First-principles data

corundum-type dititanium trioxide [R3̄c] / BEEF-vdW / m_spin(Ti): 0.00 Bohr magnetons
marcasite iron ditelluride [Pnnm] / DFT (LDA) / atomic volume: 19.9 Å³ per atom; vs observed: volume = 21.44 Å³/atom (diffraction)
PtPr [Pnma] / r2SCAN+rVV10 / atomic volume: 24.2 Å³ per atom
Ga₃SmK₃B₁₂S₁₂I [P6₃22], r2SCAN-optimized structure / r2SCAN0 (remark: 4f levels left out) / calculated energy gap: 4.34 eV; vs observed: optical gap = 2.35 eV (diffuse reflectance)
FeOCl (iron(III) oxychloride) [Pmmn] / BLYP (remark: it relaxed far from the starting structure) / E_form: -1.14 eV atom⁻¹; vs observed: formation enthalpy = -411 kJ/mol, or -1.42 eV/atom (powder, 298.15 K, HCl solution calorimetry)
BaGd₂CuO₅ (Gd-211) [Pnma] / DFT-PBE / atomic volume: 14.5 Å³ per atom; vs observed: volume = 14.16 Å³/atom (diffraction)
Ag₅SbS₄ [Cmc2₁] / DFT (LDA) (remark: it relaxed far from the starting structure) / calculated smallest direct band-gap energy Eg,dir: 0.53 eV; vs observed: band gap = 1.62 eV (stephanite, powder, diffuse reflectance spectroscopy)
titanite-type CaSi₂O₅ / RPBE / compression modulus: 151 GPa; vs observed: bulk modulus = 178.2 GPa (titanite structure, A2/a, isothermal, high-pressure phase, K' fixed at 4, high-pressure X-ray diffraction)
cubic dimagnesium silicide / DFT (r2SCAN) / Γ-point TO mode frequency: 284 cm-1; vs observed: zone-centre TO phonon = 271 cm⁻¹ (300 K, dispersive Fourier reflection spectroscopy)
orthorhombic strontium bismuth niobium oxide / DFT (r2SCAN) (remark: without LO-TO splitting) / top zone-centre optical mode: 885 cm-1
rock-salt yttrium monoantimonide / HSEsol / second-order elastic constant C33: 166 GPa / second-order elastic constant C44: 28.2 GPa / second-order elastic constant C66: 28.2 GPa
Ca₅B₃O₉F [Cm] / r2SCAN+rVV10 / calculated energy gap: 4.88 eV